Calculated properties

compound & symmetry & theory & result & measured \\
\hline
SnGaAuPdBa & P4/nmm, #129 & r²SCAN & V/N 23.9 Å³/atom & - \\
TlCoSbF6 & P3 & r²SCAN+U & magnetization M 0.33 μB per atom & - \\
SnPdLu & P-62m, #189 & r²SCAN & ρλ figure of merit along the worst transport axis 37.3 ×10⁻¹⁶ Ω m² & - \\
LiHgRhF6 & P-31c & r²SCAN with spin–orbit coupling & valence-band spin-splitting energy 0.00 meV; valence-band spin-splitting coefficient α 0.00 eV Å; spin splitting Δ$_{CB}$ 0.00 meV; conduction band spin splitting parameter α$_c$ 0.00 eV Å & - \\
MnF3 & Pm-3m & r²SCAN+U & ε$_2$ at 3 eV excluding the intraband (Drude) term 0.03; ε$_2$ at 5 eV excluding the intraband (Drude) term 0.06 & - \\
Fe$_3$Si & Pm-3n, #223 & r²SCAN & ΔH$_f$ -0.22 eV atom⁻¹ & Fe3Si (Fm-3m): formation enthalpy = -93.8 kJ/mol (298 K) \\
VPbNa$_2$Cl$_8$ & P2/m, #10 & r²SCAN+U+rVV10 & magnitude of the V spin magnetic moment with spin-orbit coupling 1.57 μB & - \\
SnCrRbS$_4$ & Pm, #6 & r²SCAN+rVV10 & ΔH$_f$ -1.01 eV atom⁻¹ & - \\
PtRh$_2$V & Ama2, #40 & r²SCAN & average Bader volume of V 9.0 Å^3; average Bader volume of Rh 14.7 Å^3; average Bader volume of Pt 16.7 Å^3 & - \\
Pt$_3$MgCa$_3$ & Cmcm, #63 & r²SCAN & wavelength of the reflectance dip 460 nm; reflectance at the dip minimum 34 % & - \\
U$_5$Rb$_4$O$_{16}$Cl$_2$ & P2$_1$/c, #14 & r²SCAN & distance between the nearest uranium and oxygen atoms 1.82 Å; distance between the nearest uranium and chlorine atoms 2.71 Å; distance between the nearest rubidium and oxygen atoms 2.77 Å & - \\
Cu$_2$PbO$_2$ & C2/c, #15 & HSE06 & calculated lowest direct bandgap 1.72 eV; bandgap calculated with spin–orbit coupling (SOC) 1.47 eV; calculated direct band gap with SOC 1.62 eV & band gap = 1.7 eV (powder, optical measurement) \\
Cu$_3$La$_4$O$_4$Se$_4$ & I-42m, #121 & r²SCAN & real relative permittivity (n² − k²) at 633 nm 6.3; ε″(633 nm) 1.8 & - \\
C$_{16}$H$_{14}$N$_4$NiO$_6$S$_4$ & P-1, #2 & r²SCAN+rVV10 & average Bader volume of Ni 13.0 Å^3; average Bader volume of C 8.8 Å^3; average Bader volume of O 17.3 Å^3; average Bader volume of N 15.0 Å^3; average Bader volume of H 4.0 Å^3; average Bader volume of S 25.6 Å^3 & - \\
La6RuAg5 & Cmmm & r²SCAN & PDOS(E$_F$) of lanthanum 5d orbitals per eV per atom of La 1.15; PDOS(E$_F$) of lanthanum 4f orbitals per eV per atom of La 0.13; PDOS(E$_F$) of ruthenium 4d orbitals per eV per atom of Ru 0.50; PDOS(E$_F$) of silver 4d orbitals per eV per atom of Ag 0.076 & - \\
In$_2$Rh$_4$MgY & P4/mmm, #123 & r²SCAN & EFG V$_{zz}$ (Rh) -1.78 ×10²¹ V/m²; asymmetry parameter η of the Rh EFG tensor 0.21 & - \\